Experimentally, FeNi3 (Pm-3m) has a C12 of 148 GPa (298 K), a C44 of 124 GPa (298 K) and an ordered moment of 2.97 μB (Cu3Au type, for Fe, ordered, neutron diffraction). According to GGA-PBE, L12 FeNi3 has an elastic stiffness c12 of 157.0 GPa, an elastic stiffness c44 of 132.3 GPa, a max. atomic spin moment m_s of 2.885 Bohr magnetons, a Hill-averaged Poisson ratio of 0.288, an aggregate compressional wave velocity V_P of 6.173 km/s and a transverse acoustic velocity v_T in polycrystalline form of 3.366 km/s.

As measured, Co (Fm-3m) has a C12 of 160 GPa (298 K), a C44 of 92 GPa (298 K) and a Poisson's ratio of 0.337 (β (fcc), 298 K). As measured, Co (P63/mmc) has a longitudinal speed of sound of 5.732 km/s and a transverse speed of sound of 3.049 km/s (298 K). As measured, Co (cubic close-packed (fcc), nanocrystalline, Fm-3m) has an ordered moment of 1.8 μB (film, 21.6 nm, for Co, 300 K, SQUID magnetometry). At the GGA-PBEsol level, Co (space group Fm-3m) shows an elastic stiffness c12 of 201.8 GPa, an elastic stiffness c44 of 167.8 GPa, a max. atomic spin moment m_s of 1.585 Bohr magnetons, a Hill-averaged Poisson ratio of 0.295, an aggregate compressional wave velocity V_P of 6.555 km/s and a transverse acoustic velocity v_T in polycrystalline form of 3.537 km/s.

According to r²SCAN, CoSn (space group Pm-3m) has an elastic stiffness c12 of 96.29 GPa, an elastic stiffness c44 of 4.07 GPa, a max. atomic spin moment m_s of 1.089 Bohr magnetons, a Hill-averaged Poisson ratio of 0.443, an aggregate compressional wave velocity V_P of 4.034 km/s and a transverse acoustic velocity v_T in polycrystalline form of 1.289 km/s.

At the DFT-LDA level, cubic CrBaO3 (remark: not the ground state) shows an elastic stiffness c12 of 141.4 GPa, an elastic stiffness c44 of 153.5 GPa, a Hill-averaged Poisson ratio of 0.254, an aggregate compressional wave velocity V_P of 6.891 km/s, a transverse acoustic velocity v_T in polycrystalline form of 3.958 km/s and a Debye temperature from elastic constants of 582.6 K.

In experiments on Fe (Im-3m), the C12 is 141 GPa (α, single crystal), the C44 is 117 GPa (bcc), the ordered moment is 2.2 μB (bcc, for Fe, 0 K, neutron diffraction), the Poisson's ratio is 0.291 (treated as isotropic solid), the longitudinal speed of sound is 5900 m/s (typical value) and the transverse speed of sound is 3240 m/s (293 K). According to r²SCAN, bcc Fe (space group Im-3m) has an elastic stiffness c12 of 162.7 GPa, an elastic stiffness c44 of 100.9 GPa, a max. atomic spin moment m_s of 2.735 Bohr magnetons, a Hill-averaged Poisson ratio of 0.343, an aggregate compressional wave velocity V_P of 5.874 km/s and a transverse acoustic velocity v_T in polycrystalline form of 2.874 km/s.

According to GGA-PBEsol, VMn2Sn (space group Fm-3m) (remark: doubtful) has an elastic stiffness c12 of 162.1 GPa, an elastic stiffness c44 of 107.9 GPa, a max. atomic spin moment m_s of 0.751 Bohr magnetons, a Hill-averaged Poisson ratio of 0.308, an aggregate compressional wave velocity V_P of 6.179 km/s and a transverse acoustic velocity v_T in polycrystalline form of 3.256 km/s.

According to GGA-PBE, cubic CdHgPtGd (space group F-43m) has an elastic stiffness c12 of 75.51 GPa, an elastic stiffness c44 of 19.44 GPa and a max. atomic spin moment m_s of 6.970 Bohr magnetons.

According to GGA-PBEsol, cubic PtVSi (space group F-43m) has an elastic stiffness c12 of 168.2 GPa, an elastic stiffness c44 of 73.36 GPa and a max. atomic spin moment m_s of 1.004 Bohr magnetons.

Experiment gives Co2MnGe (Fm-3m) an ordered moment of 3.25 μB (for Mn, XMCD). According to r²SCAN, L21 Co2MnGe has an elastic stiffness c12 of 168.7 GPa, an elastic stiffness c44 of 144.9 GPa, a max. atomic spin moment m_s of 3.151 Bohr magnetons, a Hill-averaged Poisson ratio of 0.285, an aggregate compressional wave velocity V_P of 6.380 km/s and a transverse acoustic velocity v_T in polycrystalline form of 3.498 km/s.

At the GGA-PBE level, MnPtAs (space group F-43m) shows an elastic stiffness c12 of 114.3 GPa, an elastic stiffness c44 of 26.04 GPa, a max. atomic spin moment m_s of 3.813 Bohr magnetons, a direction-averaged Drude plasma frequency of 4.059 eV, an orientationally averaged ρλ figure of merit of 19.38 10⁻¹⁶ Ω m² and a Hill-averaged Poisson ratio of 0.429.

Experimentally, Ni (Fm-3m) has a C12 of 147.3 GPa (cubic, single crystal, 298 K), a C44 of 118.5 GPa (single crystal, magnetically saturated) and an ordered moment of 0.6 μB (for Ni, reduced to saturation at 0 K). According to GGA-PBE, Ni (space group Fm-3m) has an elastic stiffness c12 of 161.4 GPa, an elastic stiffness c44 of 131.8 GPa and a max. atomic spin moment m_s of 0.656 Bohr magnetons.

In experiments on FeCo (Pm-3m), the ordered moment is 2.9 μB (for Fe). According to GGA-PBEsol, cubic FeCo (space group Pm-3m) has an elastic stiffness c12 of 179.1 GPa, an elastic stiffness c44 of 144.2 GPa, a max. atomic spin moment m_s of 2.683 Bohr magnetons, a Hill-averaged Poisson ratio of 0.302, an aggregate compressional wave velocity V_P of 6.328 km/s and a transverse acoustic velocity v_T in polycrystalline form of 3.371 km/s.

Experiment gives unstrained FePd3 (ordered AuCu3 type, Pm-3m) an ordered moment of 2.73 μB (for Fe). According to GGA-PBEsol, cubic FePd3 (space group Pm-3m) (using the Co3Fe cell parameters) has an elastic stiffness c12 of 606.7 GPa, an elastic stiffness c44 of 299.5 GPa, a max. atomic spin moment m_s of 2.743 Bohr magnetons, a Hill-averaged Poisson ratio of 0.368, an aggregate compressional wave velocity V_P of 7.976 km/s and a transverse acoustic velocity v_T in polycrystalline form of 3.641 km/s.

Experiment gives SnFeRu2 (Fm-3m) an ordered moment of 3.16 μB (for Fe, at 15 K, by neutron diffraction, on a powder). According to r²SCAN, Heusler SnFeRu2 has an elastic stiffness c12 of 170.4 GPa, an elastic stiffness c44 of 121.9 GPa, a max. atomic spin moment m_s of 3.308 Bohr magnetons, a Hill-averaged Poisson ratio of 0.302, an aggregate compressional wave velocity V_P of 5.786 km/s and a transverse acoustic velocity v_T in polycrystalline form of 3.079 km/s.

At the GGA-PBE level, half-Heusler FeTiSb (remark: doubtful) shows an elastic stiffness c12 of 69.58 GPa, an elastic stiffness c44 of 54.79 GPa, a max. atomic spin moment m_s of 1.702 Bohr magnetons, a Hill-averaged Poisson ratio of 0.279, an aggregate compressional wave velocity V_P of 5.167 km/s and a transverse acoustic velocity v_T in polycrystalline form of 2.860 km/s.

According to DFT-LDA, tetragonal CoCdO2 (space group P-4m2) (remark: not the ground state) has an elastic stiffness c12 of 151.4 GPa, an elastic stiffness c13 of 130.1 GPa, an elastic stiffness c33 of 118.1 GPa, an elastic stiffness c44 of 9.16 GPa, a max. atomic spin moment m_s of 2.500 Bohr magnetons and a Hill-averaged Poisson ratio of 0.457.

At the r²SCAN level, delafossite CuInO2 (space group R-3m) (remark: doubtful) shows an elastic stiffness c12 of 81.10 GPa.

At the GGA-PBE level, tetragonal CuCo (space group P4/nmm) shows an elastic stiffness c12 of 78.72 GPa, an elastic stiffness c13 of 138.3 GPa, an elastic stiffness c33 of 202.6 GPa, an elastic stiffness c44 of 102.6 GPa, a max. atomic spin moment m_s of 1.585 Bohr magnetons and a direction-averaged Drude plasma frequency of 6.304 eV.

When CrN (Fm-3m) is measured, the ordered moment is 2.4 μB (for Cr, in the orthorhombic phase below the Néel point, by neutron diffraction). When CrN (Fm-3m) is measured, the Poisson's ratio is 0.22 (film). According to GGA-PBEsol, B1 CrN (remark: not the ground state) has an elastic stiffness c12 of 105.7 GPa, an elastic stiffness c44 of 68.91 GPa, a max. atomic spin moment m_s of 1.737 Bohr magnetons, a Hill-averaged Poisson ratio of 0.303, an aggregate compressional wave velocity V_P of 7.363 km/s and a transverse acoustic velocity v_T in polycrystalline form of 3.917 km/s.

According to GGA-PBEsol, cubic FeMn (space group Pm-3m) has an elastic stiffness c12 of 218.2 GPa, an elastic stiffness c44 of 172.2 GPa, a max. atomic spin moment m_s of 1.622 Bohr magnetons, a Hill-averaged Poisson ratio of 0.310, an aggregate compressional wave velocity V_P of 6.870 km/s and a transverse acoustic velocity v_T in polycrystalline form of 3.608 km/s.

At the GGA-PBEsol level, WTaFe2 (space group Fm-3m) shows an elastic stiffness c12 of 232.8 GPa, an elastic stiffness c44 of 75.64 GPa, a max. atomic spin moment m_s of 1.404 Bohr magnetons, a Hill-averaged Poisson ratio of 0.393, an aggregate compressional wave velocity V_P of 4.832 km/s and a transverse acoustic velocity v_T in polycrystalline form of 2.029 km/s.

According to GGA-PBE, cubic CaCNi3 (space group Pm-3m) has an elastic stiffness c12 of 104.5 GPa, an elastic stiffness c44 of 14.94 GPa, a Hill-averaged Poisson ratio of 0.411, an aggregate compressional wave velocity V_P of 5.448 km/s, a transverse acoustic velocity v_T in polycrystalline form of 2.115 km/s and a Debye temperature from elastic constants of 308.6 K.

According to GGA-PBE, Heusler SnRh2Mn (space group Fm-3m) has an elastic stiffness c12 of 167.7 GPa, an elastic stiffness c44 of 96.37 GPa, a max. atomic spin moment m_s of 3.808 Bohr magnetons and a Hill-averaged Poisson ratio of 0.399.

According to GGA-PBEsol, HfRuN2 (space group P4/mmm) has an elastic stiffness c12 of 334.0 GPa, an elastic stiffness c13 of 140.6 GPa, an elastic stiffness c33 of 641.7 GPa, an elastic stiffness c44 of 34.27 GPa, a max. atomic spin moment m_s of 0.399 Bohr magnetons and a Hill-averaged Poisson ratio of 0.370.